GGA-PBEsol predicts that a Ge2 V1(112̄0) slab (space group P6₂22, hexagonal) (t_film = 8.7 Å) has a workfunction of 4.28 eV.

r2SCAN+rVV10 predicts that the (110) surface of SrY2Ni4Ga2 (space group C2/m) (7.6 Å film) has a theoretical band-gap energy of 0.00 eV.

LDA predicts that neutral interstitial Te (Teᵢ) in Mo2 Te8 V1 W1 (space group P3m1, trigonal) (36 atoms per supercell, pure elements as reference) (remark: doubtful: it includes the strain energy of another functional's geometry) has an energy of formation of 1.12 eV.

When bulk TiIrGe (Pnma) is measured, the band gap is 0 eV (a metal, no gap). HSE predicts that the (11-20) surface of TiIrGe (space group P-6m2) (4.2 Å film) has a theoretical band-gap energy of 0.00 eV.

HSE06+D3(BJ) gives P substituting for Se (site 3 of 3) in TiSe3 (space group P21/m) (1 in 24) a theoretical electronic gap between occupied and empty levels of 0.000 eV.

GGA-PBEsol gives the neutral H interstitial (Hᵢ) in Al4 Au3 Ca2 Mg1 (space group P4̄m2, tetragonal) (30 atoms per supercell, pure elements as reference) an energy of formation of -0.30 eV.

When O4 Ta1 Y1 (P2/c) is measured, the volume is 12.22 Å³/atom (diffraction). GGA-PBEsol gives O4 Ta1 Y1 (space group Pmn2₁, orthorhombic) a mean atomic volume of 12.5 A^3/atom.

HISS gives an As1 Ga2 In2 P3(112̄0) slab (space group P3m1, trigonal) (t_film = 10.1 Å) (remark: doubtful: it includes the strain energy of another functional's geometry) a surface energy per unit area of 0.59 J m⁻².

r²SCAN gives C4 Mo1 Ti4 (space group I4/m, tetragonal) a heat of formation of -0.86 eV atom⁻¹.

PET-OMAD-S (machine-learned potential) predicts that a neutral Zn-on-Al antisite defect (ZnAl) in Al2 Sc3 Zn9 (space group C2/m, monoclinic) (28 atoms per supercell, pure elements as reference) has an energy of formation of 0.11 eV.

GGA-PBEsol gives a WC-type TaN(112̄0) slab (t_film = 7.3 Å) a near-Fermi-level density of states (DOS, window half-width ≈ 0.2 eV) of 0.538 states/eV per atom.

GGA-PBEsol predicts that an Ir substitutional on Pt (IrPt) in fluorite-type PtSn₂ (space group Fm3̄m, cubic) (substituted fraction x = 1/8) has a ΔE_sub of 0.39 eV.

BEEF-vdW gives a Hf3 Mg1 N1(1 1 0) slab (space group Cmcm, orthorhombic) (t_film = 12.5 Å) a near-Fermi-level density of states (DOS, window half-width ≈ 0.2 eV) of 0.867 states/eV per atom.

HSE predicts that a W substitutional on Zr (WZr) (site 1 of 2) in Hf2 N5 Nb1 Zr2 (space group C2, monoclinic) (substituted fraction x = 1/6) has a near-Fermi-level density of states (DOS, window half-width ≈ 0.4 eV) of 0.246 states/eV per atom.

HSE gives Cu1 O4 S1 (space group P4̄2c, tetragonal) (remark: doubtful) a theoretical band-gap energy of 2.44 eV.

r²SCAN gives a K2 O5 Ti2(0 1 0) slab (space group C2/m, monoclinic) (t_film = 5.7 Å) an electron affinity χ of 1.58 eV.

AM05 gives a Nb5 S4(1 0 1) slab (space group I4/m, tetragonal) (t_film = 12.5 Å) (remark: doubtful: it includes the strain energy of another functional's geometry) a surface energy per unit area of 1.65 J m⁻².

r2SCAN+D3(BJ) gives a neutral Ti vacancy (site 3 of 3) in H2Ti6O13 (space group C2/m) (42-atom cell, from the pure elements) (remark: doubtful: it includes the strain energy of another functional's geometry) an energy of formation of 13.75 eV.

HSE gives the (11-20) surface of Rb2K2BeAs2 (space group R-3m) (5.7 Å film) a theoretical band-gap energy of 0.90 eV.

r2SCAN+SOC gives the (110) surface of Nb5Mo (space group P4/mmm) (6.9 Å film) a surface energy per unit area of 2.40 J m⁻².

r²SCAN predicts that a rock-salt NpSe(1 1 0) slab (t_film = 6.0 Å) has a workfunction of 2.89 eV.

rev-vdW-DF2 predicts that CaYAuSn (space group F-43m) has a near-Fermi-level density of states (DOS, window half-width ≈ 0.4 eV) of 0.422 states/eV per atom.

r²SCAN gives a neutral In interstitial in Hf4InGa (space group P4/mcc) (24-atom cell, from the pure elements) an energy of formation of 3.35 eV.

PET-OMat-S (machine-learned potential) predicts that Ag2 Be1 S1 Sn1 Te3 (space group P1, triclinic) has a heat of formation of -0.26 eV atom⁻¹.